tetragonal BaBiIO2 (I4mm) was studied in PET-OMat-S (machine-learned potential), where its volume equals 25.6 Å³/atom. Measurements on BaBiIO2 (Cmcm) find a volume of 24.69 Å³/atom (diffraction).

Within HSE06, trigonal ordered Ba0.5Sr0.5AgSb (P-3m1) is found to have a volume of 30.2 Å³/atom.